Simulation summary

Within optB88-vdW, a freestanding sheet of TaS2 (tantalum sulfide) [R-3m, No. 166] (1-layer) is found to have an energy of cleavage of 0.51 J m⁻².
Within r2SCAN meta-GGA, the (0001) surface of Nb2WMo2 [R-3m] (9.2 Å film) is found to have a work function Φ of 3.89 eV.
A neutral La monovacancy (V_La) in LaAlH6 (lanthanum aluminum hydride) [R-3m, No. 166] (supercell size: 64 atoms, reference: pure elements) was studied in WC (remark: doubtful: it includes the strain energy of another functional's geometry), where its defect formation enthalpy ΔHf equals 10.02 eV.
Within revPBE, the (11-20) surface of O3-CoNaO2 [R-3m, No. 166] (7.3 Å thick film) (remark: doubtful: it includes the strain energy of another functional's geometry) is found to have a surface energy σ of 1.46 J m⁻².
Neutral antisite vanadium on the Ga sublattice in GaVC2 (gallium vanadium carbide) [R3m, No. 160] (supercell size: 28 atoms, reference: pure elements) was studied in SevenNet-0 (machine-learned potential), where its defect formation enthalpy ΔHf equals -1.58 eV.
Hf3S4Se2 [Cm] was studied in PBE+D3(BJ), where its mean interlayer spacing ⟨d⟩ equals 5.885 angstrom.
A freestanding sheet of VSe2 (vanadium selenide) [P-3m1, No. 164] (number of layers: 2) was studied in DFT-LDA (remark: doubtful), where its work function Φ equals 5.32 eV. Experimentally, VSe2 (P-3m1) has a work function of 5 eV (film, 1 layer, 300 K, synchrotron photoemission).
Within PET-MAD-S 1.6 (machine-learned potential), the (11-20) surface of Cd2NF [R-3m] (5.2 Å film) is found to have a surface energy σ of 1.16 J m⁻².
A freestanding sheet of Zr2Hf2S5Se3 [Cm, No. 8] (1-layer) was studied in PBE+D3(BJ), where its hole effective mass mh* harmonically averaged over directions equals 0.199 m₀.
The (001) surface of B20 NiSi (11.3 Å thick film) was studied in DFT (PBE), where its D(E) averaged from about 0.2 eV below to about 0.2 eV above EF equals 0.367 states/eV per atom.
Within r2SCAN+D3(BJ), CdZnTe2 (cadmium zinc telluride) [R3m, No. 160] is found to have a computed smallest valence-to-conduction band gap at the same k-point of 1.112 eV.
Within DFT (PBE), Mo2CoS4 (molybdenum cobalt sulfide) [C2/m, No. 12] is found to have an enthalpy of formation of -0.62 eV atom⁻¹.
Within r2SCAN meta-GGA, MgZn3O4 (magnesium zinc oxide) [Pmm2, No. 25] is found to have a cell parameter a of 3.226 angstrom, a b lattice parameter of 6.438 angstrom and a unit-cell edge length c of 4.557 angstrom.
Within HSE06@PBE, the (001) surface of scheelite-type YAsO4 [I41/a] (5.6 Å film) is found to have a computed band gap Eg of 5.81 eV.
A freestanding sheet of AgP2BiSe6 [R-3, No. 148] (number of layers: 4) was studied in DFT-LDA, where its computed smallest valence-to-conduction band gap at the same k-point equals 1.310 eV. Experiment gives bulk AgP2BiSe6 (R-3) a smallest direct gap of 1.67 eV (20 K, micro-thermoreflectance).
Within RPBE, a (100) slab of MnAlGe (manganese aluminum germanide) (ca. 8 Å thick, outermost manganese exchanged for iron) is found to have a D(E) averaged from about 0.2 eV below to about 0.2 eV above EF of 0.552 states/eV per atom, a spin polarization near the Fermi level of -27.68 % and a largest local magnetic moment (spin contribution) of 2.458 μB.